Simulation summary

Hg3SeTe2 (Cc) | TASK | theoretical energy band gap: 0.00 eV
Pt2FeCo (Imm2) | hybrid DFT (HSE06) | theoretical energy band gap: 0.00 eV
Ta2VO6 (P42/mnm), -1% equibiaxial strain in (100) | r2SCANh (remark: not the ground state) | theoretical energy band gap: 1.09 eV
Hf3GeO8 (Cmmm) | GW (G0W0 from r2SCAN) | theoretical energy band gap: 2.78 eV
YRu3B2 (P6/mmm) | PBEsol+DMFT | theoretical energy band gap: 0.00 eV [experimental value: band gap = 0 eV (a metal, no gap)]
Pb2Mg2SSe3 (P3m1), in the unit cell of Pb2Cd2SSe3 | DFT (r2SCAN) | theoretical energy band gap: 1.44 eV
NbO (Pm-3m), ε_[111] = -0.75%, uniaxial | SCAN | theoretical energy band gap: 0.00 eV [experimental value: unstrained NbO (Pm-3m): band gap = 0 eV (a metal, no gap)]
Pu2O3 (P-3m1), +1.2% uniaxial strain along [11-20] | hybrid DFT (HSE06) (remark: doubtful) | theoretical energy band gap: 1.55 eV
Ta2NbW5 (Amm2) | HSE12s+SOC | theoretical energy band gap: 0.00 eV
RhCu7 (P-6m2), at 10 GPa | TPSS | theoretical energy band gap: 0.00 eV
TaMn4Au (F-43m) | PBEsol+DMFT | theoretical energy band gap: 0.00 eV
ZnBe2S3 (Cc) | LC-ωPBE | theoretical energy band gap: 8.90 eV